zinc oxide | PBE0 | enthalpy of formation -1.55 eV/atom [lab value: formation enthalpy -348 kJ/mol (298 K)]
tetragonal KZnAs (P4/nmm) | r2SCAN+rVV10 | enthalpy of formation -0.56 eV/atom
trigonal Al2WO6 (P-31m) | r2SCAN+rVV10 | enthalpy of formation -2.89 eV/atom
tetragonal AcPtSi (I4_1md) | DFT (r2SCAN) | enthalpy of formation -1.18 eV/atom
tetragonal LuIn (P4/mmm) | DFT (PBE) | enthalpy of formation -0.39 eV/atom
Al3BO6 (Pmn21) | DFT (r2SCAN) | enthalpy of formation -3.08 eV/atom
SmRh2 (Fd-3m) | DFT (r2SCAN) | enthalpy of formation -0.75 eV/atom [lab value: formation enthalpy -196.5 kJ/mol, or -0.6789 eV/atom (direct synthesis calorimetry at 1273 K)]
cubic Ta3MoC4 (Pm-3m) | DFT (r2SCAN) | enthalpy of formation -0.47 eV/atom
YIrI (P-3m1), no spin | r2SCAN+rVV10 | enthalpy of formation -1.20 eV/atom
tetragonal zirconium silicon telluride (I4/mmm) | DFT (r2SCAN) | enthalpy of formation -0.83 eV/atom
trigonal potassium hexafluoroplumbate (P-3m1) | r2SCAN+rVV10 | enthalpy of formation -2.66 eV/atom
K2PdO2 (Immm) | DFT (r2SCAN) | enthalpy of formation -1.20 eV/atom
cubic lead magnesium tungstate (Fm-3m) | DFT (r2SCAN) | enthalpy of formation -2.08 eV/atom
orthorhombic Ba2Rh (Cmcm) | DFT (PBE) | enthalpy of formation -0.10 eV/atom
cubic LiPdTe (F-43m) | r2SCAN+rVV10 | enthalpy of formation -0.69 eV/atom
tetragonal Mg5Cu3Sb5 (I-4m2) | DFT (r2SCAN) | enthalpy of formation -0.33 eV/atom
CdI2-type germanium diiodide (P-3m1) | HSE06+D3 | enthalpy of formation -0.33 eV/atom [lab value: formation enthalpy -77.83 kJ/mol (powder, 298 K, solution calorimetry)]
trigonal Ga4As (P-3m1) | DFT (r2SCAN) | enthalpy of formation 0.07 eV/atom
BaY2Te4 (Pnma) | r2SCAN+rVV10 | enthalpy of formation -1.85 eV/atom
orthorhombic HfSi3 (Cmcm) | DFT (PBEsol) | enthalpy of formation -0.44 eV/atom
trigonal Ta2CTe2 (P-3m1) | DFT (r2SCAN) | enthalpy of formation -0.54 eV/atom
hexagonal KCoS2 (P6_3/mmc) | r2SCAN+rVV10 | enthalpy of formation -0.83 eV/atom
rhombohedral calcium metaantimonate (R3), spin-unpolarized | DFT (r2SCAN) | enthalpy of formation -2.00 eV/atom
triclinic SnRu6Mo12Se24 (P-1) | r2SCAN+rVV10 | enthalpy of formation -0.60 eV/atom